| formula | symmetry | system | method | remark | result | measured |
|---|---|---|---|---|---|---|
| monoclinic Lu4Se5S | #6 | - | DFT-PBEsol | - | static εr 15.3 | - |
| orthorhombic Zr4AsP | #74 | - | MACE-MPA-0 (machine-learned potential) | - | bulk elastic modulus 158 GPa | - |
| tetragonal Ga2LiGe | #123 | - | WC | doubtful | average Fermi velocity 12.98 10⁵ m/s | - |
| triclinic InCuGeTe3Se | #1 | - | DD-r2SCANH | - | calculated Eg 0.95 eV | - |
| full-Heusler InCo2Cr | - | - | DFT (LDA) | - | net magnetization 0.77 μB/atom | saturation moment per atom = 0.275 μB (Heusler) |
| lonsdaleite silicon | - | (0001) plane strained biaxially by +1.5%, remaining dimensions unchanged | DFT-r2SCAN | - | E_strain 6.916 meV per atom; average in-plane stress (tensile positive) 3.561 GPa | - |
| Mn2GaBi3 | P-4m2 | - | DFT-HSE06 | - | atomic volume 24.4 Å³ per atom | - |
| trigonal Zn2SeTe | #156 | - | DFT (LDA) | - | polycrystalline shear modulus in the Voigt-Reuss-Hill approximation 27.92 GPa; Young's modulus (Voigt–Reuss–Hill average) 72.85 GPa; c11 101.5 GPa; c12 45.98 GPa; c13 35.51 GPa | - |
| trigonal B2NP | #156 | - | PET-OMAD-S (machine-learned potential) | without LO-TO splitting | highest-frequency Γ mode without LO–TO splitting 968 cm^-1 | - |
| orthorhombic Sr4SeTe3 | #65 | - | SevenNet-l3i5 (machine-learned potential) | - | polycrystalline shear modulus in the Voigt-Reuss-Hill approximation 15.89 GPa; Young's modulus (Voigt–Reuss–Hill average) 41.06 GPa; Poisson's ratio νH in the Hill approximation 0.292; vL (polycrystal) 3.415 km/s; polycrystalline shear wave velocity 1.850 km/s; ΘD (elastic) 185.6 K | - |
| cubic InCoMn2 | #216 | (111)-plane biaxial strain: -1% | CHGNet 0.3.0 (machine-learned potential) | not the ground state | E_strain 1.551 meV per atom; average in-plane stress (tensile positive) -1.763 GPa | - |
| trigonal W3V2TaC3 | #156 | - | DFT-PBEsol | - | c33 518.4 GPa; c44 143.2 GPa; Poisson's ratio νH in the Hill approximation 0.257; vL (polycrystal) 6.162 km/s; polycrystalline shear wave velocity 3.525 km/s; ΘD (elastic) 509.8 K | - |
| tetragonal Au3RhTi4 | #139 | - | PBEsol+DMFT | - | maximum dynamically screened moment of a d shell in the paramagnetic state 0.332 μ_B; largest instantaneous d-shell moment m_inst 1.673 μ_B; quasiparticle mass enhancement 1.325 | - |
| ZrNi2In | P63/mmc | - | DFT-HSE06 | - | density of states within about 0.2 eV of the Fermi energy 0.502 states/eV per atom | - |
| tetragonal BiAuO4 | #82 | - | mBEEF | - | electron effective mass 0.58 m0 | - |
| rhombohedral Pb3MgS2Se2 | #160 | - | MACE-MPA-0 (machine-learned potential) | - | c44 33.86 GPa; Poisson's ratio νH in the Hill approximation 0.301; vL (polycrystal) 3.429 km/s; polycrystalline shear wave velocity 1.829 km/s; ΘD (elastic) 204.6 K | - |
| triclinic SnAgBr3 | #1 | - | TASK | - | electron effective mass 0.53 m0 | - |
| smithsonite (zinc carbonate) | #167 | (11-20)-plane biaxial strain: -1% | DFT-r2SCAN | - | a-axis length 4.625 Å; unit cell dimension c 14.81 Å; crystallographic density Dx 4.514 g/cm3; average nearest-neighbor distance 1.443 Å; minimum first-shell coordination distance d_min of C 1.284 Å; longest C–neighbour distance in the first coordination sphere 1.284 Å | unstrained ZnCO3 (smithsonite, R-3c): a = 4.653 Å, density = 4.35 g/cm³ (approximate value, gem material) |
| orthorhombic Li2SiS3 | #36 | at a pressure of 2 GPa | r2SCAN+D3(BJ) | - | calculated Eg 3.49 eV | - |
| tetragonal Cu3Fe | #123 | - | PBEsol+SOC | - | density of states within about 0.4 eV of the Fermi energy 1.037 states/eV per atom; maximum local spin moment 2.676 μ_B; maximum absolute site-resolved orbital moment m_orb 0.086 μ_B | - |
| orthorhombic Cd4SSe2Te | #38 | - | DFT-r2SCAN | - | crystallographic density Dx 5.406 g/cm3; average nearest-neighbor distance 2.625 Å; a-axis length 4.367 Å; unit cell dimension b 8.743 Å; unit cell dimension c 12.35 Å; mean distance between the cadmium site and the 4 closest atoms 2.678 Å | - |
| tetragonal PdMoTa2 | #123 | - | EAM (force field) | - | lowest zone-centre optic mode frequency (negative when imaginary) 102.0 cm^-1 | - |
| triclinic AlGaCdSeS2Te | #1 | - | r2SCAN+SOC | - | calculated Eg 2.01 eV | - |
| orthorhombic silicon carbide | #44 | (100)-plane biaxial strain: -0.8% | PET-OMat-S (machine-learned potential) | - | atomic volume 10.8 Å³ per atom | unstrained SiC (R3m): volume = 10.36 Å³/atom (diffraction) |
| Ru2InSn | P4/mmm | - | DFT-PBEsol | - | bulk resistivity at room temperature 6.6 uOhm cm | - |
| MgAgAlTe3 | Cm | - | PET-OMat-S (machine-learned potential) | without LO-TO splitting | highest-frequency Γ mode without LO–TO splitting 317 cm^-1 | - |
| cubic MnTaBa2O6 | #225 | - | WC | not the ground state | density of states within about 0.2 eV of the Fermi energy 0.177 states/eV per atom; spin polarization P close to the Fermi level 99.99 %; maximum local spin moment 3.573 μ_B | - |
| MgCd3S2Te2 | Pm | - | DFT-PBEsol | - | lowest zone-centre optic mode frequency (negative when imaginary) 27.87 cm^-1 | - |
| Zr2As | P-62m | - | DFT-PBEsol | - | atomic volume 19.3 Å³ per atom | - |
| tetragonal AgNbHf2 | #123 | - | DFT-PBEsol | - | c13 109.1 GPa; c33 139.1 GPa; c44 72.39 GPa; ħω_p (directional average) 4.973 eV; ħω_p,ab 5.251 eV; free-carrier plasma energy in the c direction 4.364 eV | - |
| orthorhombic WZrSi | #46 | - | DFT-r2SCAN | - | density of states within about 0.2 eV of the Fermi energy 0.511 states/eV per atom; ħω_p (directional average) 2.643 eV; mean ρ0 × λ over crystal directions 25.91 10⁻¹⁶ Ω m² | - |
| monoclinic InK2Br5 | #5 | - | r2SCAN+D3(BJ) | doubtful: it includes the strain energy of another functional's geometry | E_form -1.66 eV per atom | - |